DFT results

MnFePd6 [Fm-3m, cubic], (001)-plane biaxial strain: -1.5% by PBE → computed electronic band gap 0.0 eV
Pb2ScTaS6 [Pmna, orthorhombic] by LDA (remark: doubtful: it includes the strain energy of another functional's geometry) → configurational energy (C2/m ordering taken as zero) 18.30 meV/atom
Y2Al3BN6 [P3m1, trigonal], cell parameters taken from In2Al3BN6 by LAK → computed electronic band gap 2.2 eV
In2GaAlO6 [P-6m2] by PBEsol+D3(BJ)-ATM → hole effective mass (harmonic mean over directions) 1.823 m_0, G_Hill 84.17 GPa, polycrystalline Young's modulus (Hill) 221.2 GPa, elastic tensor component C11 295.7 GPa, elastic tensor component C12 160.4 GPa
WMoSe4 [P-6m2], -2.4% biaxial strain in the (0001) plane by HSE06@PBE (remark: doubtful: the step to a band edge, which was taken from another method's bands, may not hold here) → computed electronic band gap 1.4 eV [expt.: Mo0.5W0.5Se2 (monolayer, P63/mmc): optical gap 1.63 eV (monolayer, 12 K, photoluminescence)]
cotunnite (PbCl2) [Pnma], +2.25% biaxial strain in the (010) plane by PBEsol → mean atomic volume 26 Å^3/atom [expt.: unstrained PbCl2 (Pnma): volume 25.91 Å³/atom (diffraction)]
Mo3ReS5Se3 [Pm], -1.5% biaxial strain in the (001) plane by PBE+D3(BJ) (remark: doubtful: the cell may not be fully relaxed) → density of electronic states g(E) within roughly 0.4 eV on either side of the Fermi level 0.258 states/eV per atom, elastic strain energy 7.110 meV/atom, average in-plane stress (σxx + σyy)/2 (tensile > 0) -3.342 GPa
Cu3Au-type TiPt3, (001)-plane biaxial strain: -1.2% by MS2 → density of electronic states g(E) within roughly 0.2 eV on either side of the Fermi level 0.327 states/eV per atom, ⟨vF⟩ 3.059 10⁵ m/s
GaBP2 [P-3m1, trigonal] by rVV10 (remark: doubtful: it relaxed to a cell whose proportions differ from the given one's by over 8%) → density of electronic states g(E) within roughly 0.2 eV on either side of the Fermi level 0.372 states/eV per atom
CaF2-type NiSi2 by MACE-MPA-0 (machine-learned potential) → frequency of the lowest Γ-point optical mode (negative values denote imaginary frequencies) 262.4 cm⁻¹
NaBiSSe [I4_1md, tetragonal], (110)-plane biaxial strain: -1.5% by PBE (remark: doubtful: the k-points may have missed a band edge, or a crossing of bands) → electron effective mass m* 0.13 m_0
HfGeSi4N8 [Pm] by PET-MAD-S 1.6 (machine-learned potential) → ΔHf -1.1 eV per atom
HfMoN2 [P4/mmm, tetragonal] by r2SCAN → mean atomic volume 11 Å^3/atom
BaPbSO6 [F-43m] by MACE-MPA-0 (machine-learned potential) → frequency of the lowest Γ-point optical mode (negative values denote imaginary frequencies) 34.57 cm⁻¹
Ba2FeTaO6 [Fm-3m, cubic] by PBE+U → maximum local spin moment 4.136 μB
Fe4Co3Pd [Cmmm, orthorhombic] by EAM (force field) (remark: without LO-TO splitting) → ω_max(Γ) 295 cm⁻¹